First-principles data

| Formula | Symmetry | Case | expt. | Functional | Remark | Result |
|---|---|---|---|---|---|---|
| m-zirconium oxide | - | - | formation enthalpy -258.2 kcal/mol (baddeleyite) | optB88-vdW | - | heat of formation -3.74 eV atom⁻¹ |
| Cr2O3 | R-3c | - | a = 4.96, c = 13.584 Å | r2SCAN+rVV10 | - | a-axis lattice constant 4.931 Å; c-axis lattice parameter 13.609 Å |
| Nd₁₀OSe₁₄ | I4₁/acd, #142 | - | - | optB86b-vdW | 4f levels left out | calculated band gap 1.38 eV |
| Pt (platinum) | Fm3̄m, #225 | - | bulk modulus 280 GPa (isothermal) | DFT-PBE | - | bulk elastic modulus 249 GPa |
| perovskite potassium nickel trifluoride | Pm3̄m, #221 | - | - | RPBE | - | C33 111 GPa; C44 32.2 GPa; C66 32.2 GPa |
| Mn2O3 | Pbca | - | volume 10.44 Å³/atom (diffraction) | vdW-DF3-opt2 | - | V/N 10.3 Å³ per atom |
| CsCl-type ScRu | - | - | a = 3.203 Å (experimental lattice constant quoted from earlier work) | r2SCAN+D4 | - | a-axis lattice constant 3.185 Å |
| B11 ZrAg | P4/nmm | - | volume 19.85 Å³/atom (diffraction) | DFT-HSE06 | - | V/N 20.0 Å³ per atom |
| antiperovskite tetrairon nitride | - | - | a = 3.799 Å (γ, powder, in multiphase product, ammonia at 450 C, X-ray diffraction) | r2SCAN0 | - | a-axis lattice constant 3.813 Å |
| CrC₆O₆ (chromium carbonyl) | Pnma, #62 | - | - | vdW-DF2 | - | heat of formation -0.92 eV atom⁻¹ |
| CsCuS₆ | P1̄, #2 | - | band gap 2.2 eV | RPBE | it relaxed far from the starting structure | calculated band gap 1.38 eV |
| W5Si3-type Cr₅Si₃ | - | - | formation enthalpy -64 kcal/mol (298 K) | LAK | - | heat of formation -0.07 eV atom⁻¹ |
| EuSe₂ (europium diselenide) | I4/mcm, #140 | - | - | r2SCAN0 | - | V/N 27.0 Å³ per atom |
| Ni2TiSn | Fm-3m | - | formation enthalpy -187 kJ/mol (298 K, direct reaction calorimetry) | optB86b-vdW | - | heat of formation -0.46 eV atom⁻¹ |
| calcite-type nickel(II) carbonate | - | - | - | optB88-vdW | - | calculated lowest direct bandgap 1.70 eV |
| LiI | Fm-3m | - | formation enthalpy -64.8 kcal/mol (single crystal, 298 K) | rev-vdW-DF2 | - | heat of formation -1.25 eV atom⁻¹ |
| PbTaSe₂ | P6̄m2, #187 | - | Debye temperature 144 K (single crystal, calorimetric, low-temperature heat capacity) | DFT (LDA) | - | longitudinal sound velocity 3.28 km s⁻¹; S-wave velocity VS 1.57 km s⁻¹; ΘD 162 K |
| body-centered cubic vanadium | - | - | shear modulus 46.4 GPa, Young's modulus 127.6 GPa (A2), Poisson's ratio 0.36 (commercial-purity metal), C11 228.7 GPa (bcc, 298 K), C12 118.7 GPa (cubic, single crystal, 300 K) | revTPSS | - | isotropic shear modulus 35.2 GPa; isotropic Young's modulus 99.6 GPa; isotropic transverse contraction ratio 0.416; C11 284 GPa; C12 155 GPa; C13 155 GPa |
| BeI₂ (beryllium iodide) | I4₁/acd, #142 | - | - | DFT-PBE | it relaxed far from the starting structure | calculated lowest direct bandgap 4.22 eV |
| blue gold (AuIn₂) | - | - | - | PBE+D3 | - | isotropic shear modulus 19.8 GPa; isotropic Young's modulus 53.8 GPa; isotropic transverse contraction ratio 0.357; C11 86.0 GPa; C12 50.7 GPa; C13 50.7 GPa |
| α-manganese molybdate | - | - | - | rev-vdW-DF2 | - | calculated band gap 1.33 eV |
| α-germanium monosulfide | - | using the r2SCAN-rVV10 relaxed structure | band gap 1.77 eV (B16) | G0W0 and the Wannier-Mott model, for the lowest exciton, which may be dark or indirect | with the binding by the Wannier–Mott model | calculated Eg^opt 1.81 eV |
| zinc-blende InSb | F-43m | - | band gap 0.17 eV (sphalerite, 300 K, direct) | r2SCAN+D3 | - | calculated lowest direct bandgap 0.12 eV |
| cyclohexasulfur (sulphur) | - | - | a = 10.818, c = 4.28 Å | PBE+D3 | - | a-axis lattice constant 10.572 Å; c-axis lattice parameter 4.178 Å |